dicesium carbonate (Cs2CO3) [P21/c] by PBEsol -> formation energy -1.81 eV/atom; vs expt.: formation enthalpy = -1.933 eV/atom (298 K)
C15 lanthanum dialuminide by r²SCAN+D4 -> aggregate shear modulus 49.4 GPa, polycrystalline Young's modulus E 121 GPa, orientation-averaged Poisson's ratio 0.220, elastic stiffness c11 150 GPa, elastic stiffness c12 32.4 GPa, elastic stiffness c13 32.4 GPa; vs expt.: C11 = 144 GPa
galenobismutite (PbBi2S4) by HSE06 (remark: it relaxed far from the starting structure) -> bulk modulus B_0 29 GPa; vs expt.: bulk modulus = 51 GPa (galenobismutite, single crystal, third-order Birch-Murnaghan fit to 20.9 GPa, X-ray diffraction under pressure)
IrSe2 [Pnma] by r²SCAN-L -> formation energy -0.37 eV/atom
spinel zinc iron oxide [Fd-3m] by r²SCAN+D3 -> bulk modulus B_0 186 GPa; vs expt.: bulk modulus = 174 GPa (powder, synchrotron X-ray diffraction in He or Ne)
hP12-tungsten diboride [P63/mmc] by HSE06 -> bulk modulus B_0 349 GPa; vs expt.: bulk modulus = 349 GPa (powder, ultrasonic)
Cu1 Rb2 S4 V1 [Fddd], at the r2SCAN+rVV10 geometry by DD-r²SCANH with spin-orbit coupling -> calculated bandgap 3.00 eV
double perovskite barium yttrium tantalate [Fm-3m], structure relaxed with r2SCAN+D4 by r2SCAN (remark: of the electrons alone, at long wavelengths) -> refractive index n 2.06, optical anisotropy Δn 0.000
rhodium triarsenide (RhAs3) [Im-3] by OFR2 -> bulk modulus B_0 136 GPa; vs expt.: bulk modulus = 130 GPa (skutterudite)
MoPt2-type VPt2 [Immm] by rev-vdW-DF2 -> formation energy -0.56 eV/atom; vs expt.: formation enthalpy = -111.6 kJ/mol (direct synthesis calorimetry at 1473 K)
A15 vanadium-gallium by HSE06 -> formation energy -0.46 eV/atom
CsCl-type ruthenium monoaluminide by revPBE -> elastic stiffness c33 306 GPa, elastic stiffness c44 121 GPa, elastic stiffness c66 121 GPa
chalcopyrite cadmium tin diarsenide [I-42d] by B3LYP -> lattice parameter a 6.251 Å, c 12.237 Å; vs expt.: a = 6.092 Å (chalcopyrite, X-ray diffraction)
γ-trigermanium tetranitride [Fd-3m] by PBE -> lattice parameter a 8.316 Å; vs expt.: a = 8.213 Å (powder, X-ray diffraction)
rock salt NaCl by HSE06 -> lattice parameter a 5.657 Å; vs expt.: a = 5.63 Å (X-ray diffraction)
uranium tetraboride (UB4) [P4/mbm] by HSE06 -> mean atomic volume 10.1 Å³/atom; vs expt.: volume = 9.96 Å³/atom (diffraction)
Mg2Pb [Fm-3m] by revPBE -> lattice parameter a 6.981 Å; vs expt.: a = 6.84 Å (fluorite type)
auric chloride (AuCl3) [P21/c] by PBEsol -> mean atomic volume 27.6 Å³/atom; vs expt.: volume = 26.81 Å³/atom (diffraction)
N8 Si5 Sr2 [Pmn21], structure relaxed at the r²SCAN level by r²SCAN with independent particles and HSE06's gap, where absorption reaches 1 per μm -> calculated optical band gap 4.71 eV; vs expt.: optical gap = 4.4 eV (approximate, reflection spectrum)
gadolinium orthoferrite (GdFeO3) by HSEsol (remark: in its own antiferromagnetic order) -> net magnetic moment μ 0.00 μB per atom; vs expt.: saturation moment per atom = 0.0098 μB (orthoferrite, in a saturating field, weak ferromagnetic moment of canted antiferromagnet)
alpha-molybdic anhydride [Pnma] by r²SCANh (remark: the highest polar mode's) -> TO phonon wavenumber at the Brillouin zone centre 1083 1/cm
K2Mn(SO4)2·2H2O [P-1] by r²SCANh -> spin moment per Mn atom 4.28 Bohr magnetons
Au2 K2 S4 Sn1 [P-1] by B3LYP -> calculated bandgap 3.32 eV; vs expt.: band gap = 2.75 eV (triclinic)
scheelite-type BaMoO4 [I41/a] by revTPSS -> elastic stiffness c33 79.2 GPa, elastic stiffness c44 26.1 GPa, elastic stiffness c66 31.5 GPa
calcite-type iron(III) borate by PBE+U -> formation energy -2.17 eV/atom
Fe1 Ge3 K2 Se8 [P21] by vdW-DF-cx (remark: in its own antiferromagnetic order) -> net magnetic moment μ 0.00 μB per atom
lawsonite (CaAl2Si2O7(OH)2·H2O) [Cmcm] by r²SCANh -> lattice parameter a 5.809 Å, b-axis lattice constant 8.806 Å, c 13.108 Å; vs expt.: a = 5.854, b = 8.797, c = 13.139 Å (diffraction, on the paper's own axes)
rock-salt HfC [Fm-3m] by RPBE -> formation energy -0.87 eV/atom; vs expt.: formation enthalpy = -219 kJ/mol (NaCl type)
TmAu2 [I4/mmm] by RPBE -> lattice parameter a 3.742 Å, c 9.074 Å; vs expt.: a = 3.644, c = 8.896 Å (diffraction)
O7 Sn2 Ta2 [Fd-3m] by PBE -> mean atomic volume 14.0 Å³/atom; vs expt.: volume = 13.04 Å³/atom (diffraction)
inverse spinel magnesium ferrite [Imma] by HSEsol -> mean atomic volume 10.2 Å³/atom; vs expt.: MgFe2O4 (P4122): volume = 9.98 Å³/atom (diffraction)
chalcopyrite CdGeAs2 [I-42d], on the r2SCAN+rVV10 structure by B3LYP -> calculated min. direct gap 0.63 eV; vs expt.: band gap = 0.53 eV (0 K)